Calculated properties

Formula, Symmetry, Case, Method, Remark, Highest zone-center phonon frequency [cm⁻¹], measured
GaIn₄P₄Sb, Imm2, -, GFN1-xTB (tight binding), without LO-TO splitting, 351, -
GaLuO₃, R32, -, r2SCAN+D3(BJ)-ATM, without LO-TO splitting, 650, -
GeTe₂, Pbcn, -, r2SCAN, without LO-TO splitting, 163, -
β-N₄Sn₃, P6₃/m, -, PBEsol, without LO-TO splitting, 758, -
AlBN₂, P4̄m2, P = 5 GPa, PBEsol, without LO-TO splitting, 955, -
InNZr₂ MAX phase, -, -0.75% axial strain in the [0001] direction, HSE06, without LO-TO splitting, 529, -
Au₆PdZn, I4/mmm, -, r2SCAN, without LO-TO splitting, 176, -
Ir₇Ti, Fm3̄m, (001) plane strained biaxially by -2%, GFN1-xTB (tight binding), without LO-TO splitting, 197, -
AuClCs₃I₂Rb, Pm, -, PBEsol, without LO-TO splitting, 104, -
Ag₃F₇Ti, Cm, -, LC-ωPBE, without LO-TO splitting, 576, -
defect chalcopyrite CdAl2S4, I-4, -, r2SCAN, without LO-TO splitting, 449, "highest zone-centre phonon = 447 cm⁻¹ (at room temperature, by Raman scattering, on a single crystal)"
Cd₂NaP₂Rb, P4mm, with the lattice vectors of RbNaMg₂P₂, r2SCAN+D4, without LO-TO splitting, 267, -